Within DFT-PBEsol, RhNi [I41/amd] is found to have a mean atomic volume of 12.1 Å^3/atom. Within DFT-HSE06, Ca2H3Br [P-3m1] ([0001] axis strained uniaxially by +0.8%) is found to have a mean atomic volume of 15.2 Å^3/atom. VMoNi8 intermetallic [Pmmm] was studied in DFT-PBEsol, where its mean atomic volume equals 11.0 Å^3/atom. Within r²SCAN+D3(BJ), gray As [R-3m] (+1.2% biaxial strain parallel to (0001)) is found to have a mean atomic volume of 21.6 Å^3/atom. As measured, unstrained As (R-3m) has a volume of 21.30 Å³/atom (4 K, diffraction). Within DFT-PBEsol, Ni2SiO4 spinel ([111] axis strained uniaxially by -1%) is found to have a mean atomic volume of 9.2 Å^3/atom. In the lab, unstrained Ni2SiO4 (Fd-3m) shows a volume of 9.30 Å³/atom (293 K, diffraction). Within rev-vdW-DF2, MgIn2S4 [P63mc] (-0.5% uniaxial strain along [1-100]) is found to have a mean atomic volume of 23.8 Å^3/atom. Measurements on unstrained MgIn2S4 (Fd-3m) find a volume of 21.80 Å³/atom (diffraction). YLuCl2Br4 [C2] was studied in PET-MAD-S 1.6+D3(BJ) (machine-learned potential), where its mean atomic volume equals 33.0 Å^3/atom. Within DFT-PBEsol, calcium hafnium oxide (Ca2HfO4) [I4/mmm] is found to have a mean atomic volume of 13.9 Å^3/atom. Within PET-MAD-S 1.6 (machine-learned potential), IrCuCdGa intermetallic [I-4m2] is found to have a mean atomic volume of 14.9 Å^3/atom. indium telluride (In2Te) [Cmcm] was studied in DFT-HSE06, where its mean atomic volume equals 31.0 Å^3/atom. Cs3H2F [I4/mmm] was studied in DFT-r2SCAN, where its mean atomic volume equals 30.1 Å^3/atom. Within r²SCAN+rVV10, MnTe2 [Cmce] (+1.6% biaxial strain in the (001) plane) is found to have a mean atomic volume of 27.4 Å^3/atom. Experiment gives unstrained MnTe2 (Pa-3) a volume of 27.89 Å³/atom (diffraction). Within DFT-HSE06, ZrO2 [Pca21] (+3% biaxial strain in the (010) plane) is found to have a mean atomic volume of 11.8 Å^3/atom. Measurements on unstrained ZrO2 (Pca21) find a volume of 11.28 Å³/atom (diffraction). Fe5PtPdNi [Amm2] (+0.5% biaxial strain in the (001) plane) was studied in MACE-MPA-0 (machine-learned potential), where its mean atomic volume equals 13.0 Å^3/atom. barium erbium palladium oxide (BaEr2PdO5) [Immm] was studied in DFT-r2SCAN (remark: doubtful), where its mean atomic volume equals 14.4 Å^3/atom. Within GFN1-xTB (tight binding), In3BP3As [P3m1] is found to have a mean atomic volume of 23.2 Å^3/atom.